[HSE] Cu4GeSe8SnZn2 (#5): calculated electronic band gap = 1.01 eV
[MS0] Li2PbSn (#216): calculated electronic band gap = 0.00 eV
[SOGGA] Mo4Au3O12 (Im-3), -2% biaxial strain in the (001) plane: calculated electronic band gap = 0.00 eV
[mBEEF] PdAuGa2 (P4/mmm): calculated electronic band gap = 0.00 eV
[WC] Hf4MoWPb2 (P4/mmm), +3% biaxial strain in the (100) plane, other dimensions held: calculated electronic band gap = 0.00 eV
[LDA] Cl4GaHg (#2): calculated electronic band gap = 2.73 eV
[GW (G0W0@r²SCAN)] In3La3S4Se2 (#1), in the Y3In3Se2S4 lattice: calculated electronic band gap = 1.25 eV
[revTPSS] Ba2Al3GaO8 (P3): calculated electronic band gap = 4.02 eV
[HSE] Al3BRu6Y2 (#187) (remark: doubtful: it relaxed to a cell whose proportions differ from the given one's by over 8%): calculated electronic band gap = 0.00 eV
[QSGW] Al2Cl2SSe (#6), -1.2% strain applied along the [010] axis: calculated electronic band gap = 6.23 eV
[HSE] cubic O2Zn, +3% strain applied along the [110] axis: calculated electronic band gap = 4.26 eV [expt.: O2Zn (Pa-3): band gap = 4.6 eV (nanostructure, optical absorption)]
[GW (G0W0@r²SCAN)] C14H4S12 (#4), uniaxially strained by -2.4% along [100], zero transverse strain: calculated electronic band gap = 2.92 eV
[GGA-PBEsol] Mg4Rh2IrAu (R-3m): calculated electronic band gap = 0.00 eV
[AM05] NiV5 (#194), +3.6% shear deformation between [1-100] and [0001]: calculated electronic band gap = 0.00 eV
[HSE] Ca2Cd3Ga4Ni (#115), in the Ca2NiAu3Ga4 lattice: calculated electronic band gap = 0.00 eV
[HSE] PdCo2Pt5Ni2 (P2/m), +2% uniaxial strain along [100], other dimensions held: calculated electronic band gap = 0.00 eV